Simulation summary

Within r²SCAN+rVV10, CsFeS2 (Imm2) is found to have a highest spin magnetic moment among all atomic sites of 3.267 Bohr magnetons. Within PBE0, tin on the gallium site (SnGa) in chalcopyrite AgGaTe$_{2}$ (1 in 8) is found to have a highest spin magnetic moment among all atomic sites of 0.107 Bohr magnetons. Within HSEsol, orthorhombic LiMnVO$_{4}$ (Cmcm) (remark: not the ground state) is found to have a highest spin magnetic moment among all atomic sites of 4.062 Bohr magnetons. orthorhombic CsGdCdTe$_{3}$ (Cmcm) was studied in r²SCAN, where its highest spin magnetic moment among all atomic sites equals 7.017 Bohr magnetons. Aluminum on the germanium site (AlGe) in tetragonal SnGeS$_{4}$ (I4$_{1}$/a) (1 in 10) was studied in PBE0, where its highest spin magnetic moment among all atomic sites equals 0.057 Bohr magnetons. Within LDA+U, Cu2CoSnS4 (I-42m) is found to have a highest spin magnetic moment among all atomic sites of 2.217 Bohr magnetons. The (1 1 0) facet of tetragonal TiTaO$_{4}$ (I4$_{1}$md) (7.1 Å film) was studied in r²SCAN, where its highest spin magnetic moment among all atomic sites equals 0.219 Bohr magnetons. Within GGA-PBE, N substituting for O in stishovite (SiO2) (P42/mnm) (12.5% N) (remark: doubtful) is found to have a highest spin magnetic moment among all atomic sites of 0.297 Bohr magnetons. cubic FeIrAl$_{2}$ (Fm$\bar{3}$m) was studied in GGA-PBEsol, where its highest spin magnetic moment among all atomic sites equals 0.207 Bohr magnetons. rhombohedral Cr$_{2}$O$_{3}$ (R$\bar{3}$c) was studied in GGA-PBEsol, where its highest spin magnetic moment among all atomic sites equals 2.130 Bohr magnetons. Experimentally, it has an ordered moment of 2.8 μB (corundum, for Cr, neutron diffraction). Within SCAN, a two-dimensional (2D) nanosheet of SnGeCr$_{2}$Te$_{6}$ is found to have a highest spin magnetic moment among all atomic sites of 3.091 Bohr magnetons. The (1 1 0) facet of orthorhombic Mn$_{2}$GaAl (Pmmm) (10.9 Å film) was studied in GGA-PBE, where its highest spin magnetic moment among all atomic sites equals 2.939 Bohr magnetons. triclinic Li$_{16}$SBr$_{11}$Cl$_{4}$ (P1) was studied in BLYP+D3(BJ) (remark: doubtful), where its highest spin magnetic moment among all atomic sites equals 0.652 Bohr magnetons. monoclinic CuCrO$_{2}$ (C2/m) was studied in rSCAN, where its highest spin magnetic moment among all atomic sites equals 2.676 Bohr magnetons. Experiment gives CuCrO2 (R-3m) an ordered moment of 2.8 μB (for Cr, give or take 0.2, the largest moment of an elliptical helix, at 5 K, by neutron diffraction, on a single crystal). Within r²SCAN, the (0001) facet of ilmenite-type NiTiO$_{3}$ (9.2 Å film) is found to have a highest spin magnetic moment among all atomic sites of 1.627 Bohr magnetons. Ti2NbVO8 (P1) was studied in LDA (remark: doubtful: the moment doesn't fit the electron count, so bands are partly filled on this k-mesh), where its highest spin magnetic moment among all atomic sites equals 1.018 Bohr magnetons. A neutral bismuth-site vacancy (VBi) (next to 6 Ba and 3 Na) in trigonal NaBaBi (P31m) (27-atom cell) was studied in HSEsol, where its highest spin magnetic moment among all atomic sites equals 0.032 Bohr magnetons. Within GGA-PBEsol, rhombohedral InFe$_{3}$O$_{6}$ (R3) is found to have a highest spin magnetic moment among all atomic sites of 3.751 Bohr magnetons. AgCrSe2 (R3m) was studied in GGA-PBE, where its highest spin magnetic moment among all atomic sites equals 2.982 Bohr magnetons. Measurements on it find an ordered moment of 2.55 μB (for Cr, powder neutron diffraction). Within HSE03, O'3-NaNiO$_{2}$ is found to have a highest spin magnetic moment among all atomic sites of 0.874 Bohr magnetons. When it is measured, the ordered moment is 1 μB (monoclinic Jahn-Teller distorted layered structure, powder, for Ni, neutron diffraction). Within GGA-PBE, a neutral Al-on-P antisite (site 4 of 6) in GaAlP2 (P3m1) (36-atom cell) is found to have a highest spin magnetic moment among all atomic sites of 0.006 Bohr magnetons. The (100) surface of BaFe2P2O8 (P-1) (8.1 Å film) was studied in vdW-DF-C09, where its highest spin magnetic moment among all atomic sites equals 3.550 Bohr magnetons. The (1 1 1) facet of L12 Fe$_{3}$Pd (6.5 Å film) was studied in GGA-PBE (remark: doubtful: differences from other cells or methods may come from unequal k-meshes, smearings or other settings), where its highest spin magnetic moment among all atomic sites equals 2.924 Bohr magnetons. monoclinic CdMnCl$_{4}$ (P2/m) was studied in HSE06, where its highest spin magnetic moment among all atomic sites equals 4.579 Bohr magnetons. A neutral interstitial hydrogen atom ($\mathrm{H_{i}}$) in monoclinic CrPb$_{2}$O$_{5}$ (C2/m) (32-atom cell) was studied in r²SCAN (remark: doubtful), where its highest spin magnetic moment among all atomic sites equals 0.703 Bohr magnetons. tetragonal LiVF$_{4}$ (I4$_{1}$/a) was studied in GGA-PBEsol, where its highest spin magnetic moment among all atomic sites equals 1.583 Bohr magnetons. calcite-type FeBO3 (R-3c) was studied in PBEsol+U, where its highest spin magnetic moment among all atomic sites equals 4.269 Bohr magnetons. In the lab, it shows an ordered moment of 4.7 μB (for Fe, 77 K). monoclinic MoVS$_{3}$Te (Pm) was studied in PBE+D3(BJ), where its highest spin magnetic moment among all atomic sites equals 0.279 Bohr magnetons. A neutral sodium-site vacancy (VNa) in tetragonal Na$_{2}$CaOF$_{2}$ (P4/mmm) (24-atom cell) was studied in optB88-vdW, where its highest spin magnetic moment among all atomic sites equals 0.275 Bohr magnetons. Within rVV10, a two-dimensional (2D) nanosheet of orthorhombic InCr$_{3}$O$_{4}$Cl$_{4}$ (Pmm2) (1 layer) is found to have a highest spin magnetic moment among all atomic sites of 2.420 Bohr magnetons. Within GGA-PBE, the (11$\bar{2}$0) facet of rhombohedral NaCrSe$_{2}$ (R$\bar{3}$m) (7.6 Å film) is found to have a highest spin magnetic moment among all atomic sites of 3.062 Bohr magnetons. Within LDA, rhombohedral NiBr$_{2}$ (R$\bar{3}$m) is found to have a highest spin magnetic moment among all atomic sites of 1.341 Bohr magnetons. Measurements on it find an ordered moment of 2 μB (for Ni).